Computed values

We ran GGA-PBE on AlCo₈Ta₃ (R3m) (at 10 GPa) and found that its average volume per atom is 12.0 Å³ per atom.
We ran GGA-PBE on cotunnite HfO₂ (+2% biaxial strain in the (010) plane) and found that its average volume per atom is 10.3 Å³ per atom. When unstrained HfO2 (P21/c) is measured, the volume is 11.53 Å³/atom (diffraction).
When TaGe (P6₃/mmc) is calculated with SevenNet-0 (machine-learned potential), the average volume per atom is 22.5 Å³ per atom.
We ran GGA-PBEsol on NiTi₇Si₈ (Cm) (+1.6% biaxial strain in the (100) plane) and found that its average volume per atom is 14.6 Å³ per atom.
We ran GGA-PBE on an atomically thin sheet of SnGeSb₄Te₈ (+1.6% uniaxial strain in its plane, at right angles to a shortest lattice vector) (remark: doubtful: the gap is so narrow that the bands may be crossed or inverted) and found that its calculated Eg (direct) is 0.311 eV.
When quartz (SiO₂) (P3₁21) is calculated with r²SCAN (remark: doubtful: it includes the strain energy of another functional's geometry), the energy per atom referenced to the P6222 structure is -8.05 meV/atom.
When HgCs₄P₂ (R-3m) is calculated with rev-vdW-DF2, the average volume per atom is 45.2 Å³ per atom.
We ran GGA-PBE on BiTl₆SbO₆ (Cm) and found that its formation enthalpy is -0.80 eV per atom.
We ran GGA-PBEsol on AgCoCa₂ (P4/mmm) and found that its average volume per atom is 21.3 Å³ per atom.
When In₃NPAs (P3m1) is calculated with SevenNet-l3i5 (machine-learned potential), the formation enthalpy is 0.02 eV per atom.
We ran PET-OMat-S (machine-learned potential) on Al₂Nb₃Ti₃C₄ (P-3m1) and found that its formation enthalpy is -0.70 eV per atom.
When an atomically thin sheet of MoW₃S₇Te (+2.4% biaxial strain in its plane) is calculated with revTPSS (remark: doubtful), the CBM depth below vacuum is 4.12 eV.
We ran HSE06@PBE on SbF₃ (Fm-3m) and found that its calculated Eg (direct) is 5.261 eV.
We ran GGA-PBEsol on AlGaBP₃ (C222₁) (+1.5% shear strain between [010] and [001]) and found that its reciprocal of the direction-averaged inverse hole effective mass is 0.316 m_e.
We ran MACE-MPA-0 (machine-learned potential) on Sn₂CaSrO₆ (Fm-3m) and found that its Hill-averaged shear modulus GH is 84.65 GPa, its Hill Young's modulus EH is 212.8 GPa, its second-order elastic constant C11 is 282.5 GPa, its second-order elastic constant C12 is 77.24 GPa, its second-order elastic constant C44 is 74.41 GPa and its Poisson's ratio (Hill) is 0.257.
We ran PET-OMat-S (machine-learned potential) on In₄SrBaAs₄ (P-3m1) and found that its formation enthalpy is -0.61 eV per atom.
When CrTa₄C₅ (R-3m) (-1.5% biaxial strain in the (10-10) plane) is calculated with GGA-PBEsol, the average volume per atom is 10.3 Å³ per atom.
When 2H-AlAuO₂ (+1% biaxial strain in the (0001) plane, other dimensions held) is calculated with SevenNet-0 (machine-learned potential), the total energy per atom referenced to zero strain is 2.489 meV/atom and the ⟨σ∥⟩ (tension positive) is 3.408 GPa.
We ran PET-OMAD-S (machine-learned potential) on AlGaAsSb (P3m1) and found that its wavenumber of the lowest-lying optical phonon at the Brillouin zone centre (negative if imaginary) is 51.76 cm^-1.
When Pb3Si5 (C222) is calculated with r²SCAN, the average DOS within approximately ±0.2 eV of the Fermi level is 0.436 states/eV per atom.
When SnMnNa₂Te₄ (Cm) (+3.6% shear strain between [010] and [100]) is calculated with LDA, the magnetic moment per atom is 0.46 μB/atom.
We ran PBE+D3(BJ) on In₂SeS (P-6m2) (+2% biaxial strain in the (0001) plane) and found that its wavenumber of the lowest-lying optical phonon at the Brillouin zone centre (negative if imaginary) is 20.47 cm^-1.
We ran GGA-PBE on Nb₂TaTiN₄ (P4/mmm) (remark: doubtful: it includes the strain energy of another functional's geometry) and found that its formation enthalpy is -1.33 eV per atom.
We ran GGA-PBE on NbZrHf₂O₈ (Pmm2) and found that its formation enthalpy is -3.12 eV per atom.